Calculated properties

We ran r²SCAN+D3(BJ) on lithium hydroxide (LiOH) [P4/nmm] (+2% biaxial strain in the (001) plane) (remark: doubtful: two programs disagree under rev-vdW-DF2) and found that its c is 3.960 angstrom. Experiment gives unstrained LiOH (tetragonal, P4/nmm) a = 3.56, c = 4.34 Å.

We ran revPBE on CrTaC2 [P4/mmm] and found that its average volume per atom is 10.5 Å³ per atom.

When spinel zirconium(IV) nitride is calculated with PET-OMat-S (machine-learned potential), the average volume per atom is 13.7 Å³ per atom. In experiments on Zr3N4 (I-43d), the volume is 10.94 Å³/atom (diffraction).

We ran rev-vdW-DF2 on TiReTe4 [P-6m2] and found that its average volume per atom is 26.3 Å³ per atom.

We ran DFT (PBE) on WReO6 [P4/mmm] (remark: doubtful) and found that its minimum distance from Re to its nearest neighbors is 1.887 angstrom.

When SrCaMg4 [P63mc] (-1.5% biaxial strain in the (0001) plane) is calculated with PET-OMat-S (machine-learned potential), the average volume per atom is 29.0 Å³ per atom.

We ran WC on FeCo2Ni3 [C2/m] (at 20 GPa) and found that its magnetization M is 1.27 μ_B/atom.

We ran DFT (PBEsol) on 4H-silicon carbide and found that its ΔH_f is -0.27 eV/atom. Experiment gives it a formation enthalpy of -66.6 kJ/mol (4H).

We ran r2SCAN meta-GGA on KCo2Zn9 [P6/mmm] and found that its average volume per atom is 17.3 Å³ per atom.

We ran DFT (PBE) on rock-salt RbF [Fm-3m] (-3% biaxial strain in the (110) plane, other dimensions held) and found that its avg. NN distance r_NN is 2.785 angstrom, its minimum distance from Rb to its nearest neighbors is 2.785 angstrom and its longest Rb bond length in the first coordination shell is 2.829 angstrom.

We ran r2SCAN meta-GGA on Cd3ZnSe4 [Pm] (+0.8% uniaxial strain along [100]) and found that its average volume per atom is 27.4 Å³ per atom.

We ran PET-MAD-S 1.6 (machine-learned potential) on Mg2Hg2Se3Te [Cm] and found that its Voigt–Reuss–Hill shear modulus is 14.80 GPa, its E_Hill is 39.86 GPa, its VRH Poisson's ratio is 0.347, its longitudinal wave velocity of the polycrystalline aggregate is 3.320 km s⁻¹, its transverse acoustic velocity v_T in polycrystalline form is 1.609 km s⁻¹ and its Debye temperature from elastic constants is 174.1 K.

When Sc3GaO6 [R3] is calculated with r2SCAN meta-GGA, the computed minimum vertical band gap is 4.899 eV.

We ran PET-OMat-S (machine-learned potential) on TiMoIr4 [F-43m] and found that its ΔH_f is -0.08 eV/atom.

When cubic barium zirconate (+0.8% biaxial strain in the (110) plane) is calculated with DFT (PBE), the calculated density is 6.011 g/cc, the avg. NN distance r_NN is 2.291 angstrom, the minimum distance from Zr to its nearest neighbors is 2.117 angstrom, the longest Zr bond length in the first coordination shell is 2.131 angstrom and the out-of-plane strain ε_⊥ for the (110) orientation is -0.533 %. In experiments on unstrained BaZrO3 (cubic, Pm-3m), the density is 6.26 g/cm³ (theoretical (X-ray) density).

We ran DFT (PBEsol) on Al3Ga3As4Bi2 [Cm] and found that its computed band gap E_g is 0.00 eV.